Task: estimate the the RPA on formation and cohesion (on PBEsol's orbitals) result for KSH (potassium hydrosulfide) [No. 11].
Answer: energy of formation from the elements within the RPA -0.91 eV per atom and cohesive energy E_coh from ACFDT-RPA 2.87 eV per atom
Experimentally, KSH (R-3m) has a formation enthalpy of -265.1 kJ/mol (298 K).

Task: estimate the DFT-PBE result for B₂C₂Ce [No. 55].
Answer: mean atomic volume 11 Å^3/atom
As measured, B2C2Ce (P4/mbm) has a volume of 11.19 Å³/atom (diffraction).

Task: estimate the r2SCAN+U result for Ba₄CoNbO₈ (barium cobalt niobium oxide) [No. 65].
Answer: volumetric mass density 6.21 g/cc and signed distance to the hull of all other phases (positive above) -23 meV atom⁻¹

Q: What does DFT-r2SCAN give for the Zr-Pt-Be compound Zr₃Pt₂Be [No. 227] (remark: the magnetic order is undecided)?
A: The net magnetization is 0.0 μB per atom.

Q: What does DFT-r2SCAN give for Li₂MgO₂ (lithium magnesium oxide) [No. 14]?
A: The net magnetization is 0.0 μB per atom.

Task: estimate the PBE0 result for BaSr2Hf2O7 [I4/mmm].
Answer: mean atomic volume 15 Å^3/atom

Task: estimate the r2SCAN+rVV10 result for O₆Rb₂SiTe [No. 163].
Answer: formation energy -1.9 eV per atom

Q: What does DFT-r2SCAN give for the Zr-Be compound ZrBe₂ [No. 227]?
A: The mean atomic volume is 13 Å^3/atom.

Q: What does DFT-r2SCAN give for K4CdZnS4 [I222]?
A: The r2SCAN-calculated ε_inf is 3.64.

Q: What does DFT-HSE06 give for HgReCl₆ (mercury rhenium chloride) [No. 146]?
A: The net magnetization is 0.0 μB per atom.

Q: What does HSEsol give for Mg₃Se₂Te [No. 160]?
A: The computed smallest direct band-gap energy Eg,dir is 2.51 eV and the signed distance to the hull of all other phases (positive above) is 39 meV atom⁻¹.

Task: estimate the LDA against the same structure result for BN (boron nitride) [No. 216] (compare: structure).
Answer: E − E_ref (LDA, ref: lower-energy structure in the trial report) -61 meV atom⁻¹

Task: estimate the r2SCAN+rVV10 result for ZnSnSb2 [I-42d].
Answer: G 27 GPa and Young's modulus 69 GPa

Q: What does DFT-PBE give for TlMnZrF₇ (thallium manganese zirconium fluoride) [No. 63]?
A: The mean atomic volume is 16 Å^3/atom.
When TlMnZrF7 (P21/m) is measured, the volume is 15.17 Å³/atom (293 K, diffraction).

Task: estimate the DFT-r2SCAN result for MnPtBe [Cmcm].
Answer: mean atomic volume 12 Å^3/atom

Task: estimate the DFT-r2SCAN result for the Eu-Re-Al compound EuRe₂Al₄ [No. 139].
Answer: G 90 GPa and Young's modulus 226 GPa

Task: estimate the r2SCAN+rVV10 result for CsMo₂FeAs₃ (cesium molybdenum iron arsenide) [No. 11] (remark: the magnetic order is undecided).
Answer: maximum on-site magnetic moment 2.41 Bohr magnetons, μ0M 0.00 T, modulus of the electron spin polarization P(EF) 0.0 % and min(E_non-FM) − EFM -2 meV per magnetic atom

Q: What does DFT-r2SCAN give for the Ba-Sr-Zn compound Ba₉Sr₄₀Zn₂₆ [No. 10] (remark: the magnetic order is undecided)?
A: The maximum on-site magnetic moment is 0.11 Bohr magnetons, the μ0M is 0.01 T and the modulus of the electron spin polarization P(EF) is 3 %.

Task: estimate the DFT-r2SCAN result for NaSbF6 [Fm-3m].
Answer: bulk elastic modulus 26 GPa

Q: What does DFT-r2SCAN give for Ra₂YPaO₆ (radium yttrium protactinium oxide) [No. 225]?
A: The mean atomic volume is 17 Å^3/atom.

Q: What does DFT-r2SCAN give for the Cu-Be-Al compound CuBe₄Al [No. 166]?
A: The formation energy is -0.1 eV per atom.

Task: estimate the DFT-r2SCAN result for SrIr2SnAs [P4/nmm].
Answer: net magnetization 0.0 μB per atom

Task: estimate the derived from PBEsol and from the RPA on formation and cohesion (on PBE's orbitals) result for Li₂NiN (lithium nickel nitride) [No. 191].
Answer: formation energy correction (RPA) 0.08 eV per atom

Q: What does r2SCAN+U give for Na₂V₅O₁₀ (sodium vanadium oxide) [No. 1] (remark: the magnetic order is undecided)?
A: The net magnetization is 0.4 μB per atom.